Simulation summary

According to hybrid DFT (HSE06), SrMg2Au2Al2 [R-3m] has a volume per atom of 23 Å³ per atom.
According to DFT (PBEsol), anticotunnite Mg2Ge (+1.6% biaxial strain in the (001) plane) has a volume per atom of 20 Å³ per atom.
At the DFT (PBEsol) level, PbAg2GeO4 [I222, #23] shows a volume per atom of 15 Å³ per atom.
At the DFT (r2SCAN) level, BaTiS3 [P4mm, #99] shows a volume per atom of 23 Å³ per atom. In experiments on BaTiS3 (P63/mmc), the volume is 22.92 Å³/atom (diffraction).
According to DFT (r2SCAN), Sc2AsSb [R-3m] has a volume per atom of 23 Å³ per atom.
According to rVV10, C5H14ClN3 [P21/c, #14] (at 2 GPa) has a volume per atom of 8 Å³ per atom. In the lab, C5H14ClN3 (P21/c) at ambient pressure shows a volume of 8.96 Å³/atom (143 K, diffraction).
According to GFN1-xTB (tight binding), Pb5SSe2Te2 [R-3m] (R-3m order with 29% unlike pairs) has a volume per atom of 27 Å³ per atom.
According to MS-PBEl, TiHfCN [R3m] has a volume per atom of 11 Å³ per atom.
At the DFT (PBEsol) level, Al5Ag [Pmma, #51] shows a volume per atom of 16 Å³ per atom.
According to MACE-MPA-0 (machine-learned potential), Ag2Cr2SnS6 [C2, #5] has a volume per atom of 23 Å³ per atom.
According to DFT (r2SCAN), CrMoF6 [R-3, #148] has a volume per atom of 12 Å³ per atom.
According to DFT (r2SCAN), Zr2GeSb3 [P-4m2, #115] has a volume per atom of 23 Å³ per atom.
At the MACE-MPA-0 (machine-learned potential) level, La3Te4 [I-43d, #220] shows a volume per atom of 33 Å³ per atom. Measurements on La3Te4 (I-43d) find a volume of 31.79 Å³/atom (diffraction).
According to DFT (PBEsol), bcc Fe [Im-3m] (+2% biaxial strain in the (110) plane) has a volume per atom of 11 Å³ per atom. Experimentally, unstrained Fe (Im-3m) has a volume of 11.64 Å³/atom (10 K, diffraction).
At the DFT (r2SCAN) level, CdCuZn2O4 [P2/m, #10] (at 8 GPa) shows a volume per atom of 10 Å³ per atom.
At the DFT (r2SCAN) level, TlLiIrCl6 [P312, #149] shows a volume per atom of 25 Å³ per atom.